{"formula": "Zn3HgS2Se2", "sg": "R3m", "xc": "GGA-PBEsol", "lowest zone-center optical phonon frequency (negative if imaginary) [cm-1]": 28.59}
{"formula": "SnLu4C2Sb", "sg": "P-6m2", "xc": "HSEsol", "electronic density of states near the Fermi level (within about 0.2 eV) [states/eV per atom]": 0.226}
{"formula": "W-Mo compound W4Mo", "sg": "Fmmm", "case": "+2.4% uniaxial strain along [010], other dimensions held", "xc": "PET-OMAD-S (machine-learned potential)", "remark": "without LO-TO splitting", "highest Γ-point phonon frequency [cm-1]": 221}
{"formula": "Sc-Ni-Cu compound Sc3NiCu2", "sg": "Cmmm", "xc": "v2-sregTM", "electronic density of states near the Fermi level (within about 0.2 eV) [states/eV per atom]": 0.686}
{"formula": "strontium thorium bromide SrThBr6", "sg": "R-3", "case": "+1% biaxial strain in the (0001) plane", "xc": "r2SCAN meta-GGA", "ε_⊥ (normal to the (0001) plane) [%]": -0.850}
{"formula": "Zn2Hg2Se3Te", "sg": "Cm", "case": "-1.2% biaxial strain in the (001) plane", "xc": "Stillinger-Weber (force field)", "remark": "without LO-TO splitting", "highest Γ-point phonon frequency [cm-1]": 308}
{"formula": "Ru-Co-Ga compound RuCo2Ga", "sg": "Fm-3m", "case": "on the lattice of FeCo2Ga", "xc": "SOGGA", "remark": "without LO-TO splitting", "highest Γ-point phonon frequency [cm-1]": 280}
{"formula": "cobalt cadmium nitride Co3CdN", "sg": "Pm-3m", "xc": "GGA-PBEsol", "formation energy from the elements [eV per atom]": -0.05}
{"formula": "Sc-Pd-Au-Sn compound ScPdAuSn", "sg": "F-43m", "xc": "GGA-PBEsol", "volume [Å3/atom]": 18.0}
{"formula": "nickel aluminum arsenide Ni6AlAs", "sg": "P4/mmm", "xc": "r2SCAN meta-GGA", "electronic density of states near the Fermi level (within about 0.2 eV) [states/eV per atom]": 0.682}
{"formula": "gold aluminum sulfide AuAlS2", "sg": "P2/c", "case": "+0.75% uniaxial strain along [001]", "xc": "N12", "volume [Å3/atom]": 18.2}
{"formula": "zinc-blende CdSe", "sg": "F-43m", "xc": "PBE0", "computed minimum direct energy gap [eV]": 1.887, "experiment": "band gap = 1.7 eV (zincblende, 300 K)"}
{"formula": "Ge4SeTe3", "sg": "Cmmm", "xc": "GGA-PBEsol", "lowest zone-center optical phonon frequency (negative if imaginary) [cm-1]": -86.82}
{"formula": "Rb2AcYS4", "sg": "P2/m", "case": "on the lattice of Rb2AcYSe4", "xc": "r2SCAN meta-GGA", "lowest zone-center optical phonon frequency (negative if imaginary) [cm-1]": 44.84, "orientationally averaged electronic relative permittivity ε_r,∞": 4.050, "directionally averaged long-wavelength refractive index": 2.012}
{"formula": "zinc-blende GaSb", "sg": "F-43m", "case": "at 4.5 GPa", "xc": "PET-OMat-S (machine-learned potential)", "volume [Å3/atom]": 27.6}
{"formula": "Ca2ScAg3", "sg": "P4/mmm", "xc": "GGA-PBEsol", "volume [Å3/atom]": 22.4}
{"formula": "TeSO6", "sg": "R-3", "xc": "r2SCAN meta-GGA", "formation energy from the elements [eV per atom]": -0.62}
{"formula": "scandium iridium cobalt oxide ScIrCoO6", "sg": "P312", "case": "on the lattice of LaIrCoO6", "xc": "GGA-PBEsol", "average nearest-neighbor distance [Å]": 1.980, "⟨d⟩ from the Sc site to its 6 NNs [Å]": 2.318}
{"formula": "Sr4GeTeI2", "sg": "P2/m", "xc": "GGA-PBEsol", "remark": "doubtful: the gap is so narrow that the bands may be crossed or inverted", "computed bandgap [eV]": 0.02}
{"formula": "Ca-Y-Mg compound Ca2YMg3", "sg": "P4/mmm", "xc": "HSE06 hybrid DFT", "remark": "doubtful: it includes the strain energy of another functional's geometry", "formation energy from the elements [eV per atom]": -0.09}
{"formula": "Cu5In", "sg": "P-62m", "xc": "MS-B86bl", "volume [Å3/atom]": 13.0}
{"formula": "scandium telluride ScTe", "sg": "P63/mmc", "case": "+1.6% biaxial strain in the (0001) plane", "xc": "GGA-PBEsol", "lowest zone-center optical phonon frequency (negative if imaginary) [cm-1]": 76.46}
{"formula": "CdLa3O", "sg": "Pm-3m", "case": "+1% uniaxial strain along [110]", "xc": "PET-MAD-S 1.6 (machine-learned potential)", "volume [Å3/atom]": 25.7}
{"formula": "tantalum silicide Ta2Si", "sg": "I4/mcm", "case": "+2.4% uniaxial strain along [100], other dimensions held", "xc": "HSE06 hybrid DFT", "computed bandgap [eV]": 0.00, "experiment": "unstrained Ta2Si (I4/mcm): band gap = 0 eV (metallic, no gap)"}
{"formula": "Sb2AsS2", "sg": "C2/m", "xc": "HSE06+D3(BJ)", "volume [Å3/atom]": 22.5, "experiment": "volume = 24.04 Å³/atom (diffraction)"}
{"formula": "In2GaAl2As5", "sg": "I-4m2", "case": "on the lattice of In2GaAl2P5", "xc": "DD-r²SCANH+SOC", "computed bandgap [eV]": 1.89}
{"formula": "InBiV2O8", "sg": "I-4m2", "xc": "mBEEF", "m_h* (harmonic average over directions) [mₑ]": 1.365}
{"formula": "WTaS3Te", "sg": "P3m1", "case": "+1% uniaxial strain along [1-100]", "xc": "rVV10", "remark": "without LO-TO splitting", "highest Γ-point phonon frequency [cm-1]": 374}
{"formula": "Ru-Ir compound Ru2Ir", "sg": "P-6m2", "xc": "r2SCAN meta-GGA", "volumetric mass density [g/cc]": 15.90, "average nearest-neighbor distance [Å]": 2.649, "lattice parameter along the a axis [Å]": 2.713, "c-axis length [Å]": 12.92, "⟨d⟩ from the Ir site to its 12 NNs [Å]": 2.697}
{"formula": "Ti-Hf-Nb-In compound Ti6Hf2NbIn3", "sg": "Cmmm", "xc": "r²SCAN+D3(BJ)", "formation energy from the elements [eV per atom]": -0.14}
{"formula": "magnesium palladium telluride MgPdTe", "sg": "F-43m", "xc": "GGA-PBEsol", "volume [Å3/atom]": 21.1}
{"formula": "Zr-Ti-Ir compound Zr2Ti3Ir", "sg": "R-3m", "xc": "rSCAN", "electronic density of states near the Fermi level (within about 0.2 eV) [states/eV per atom]": 1.117}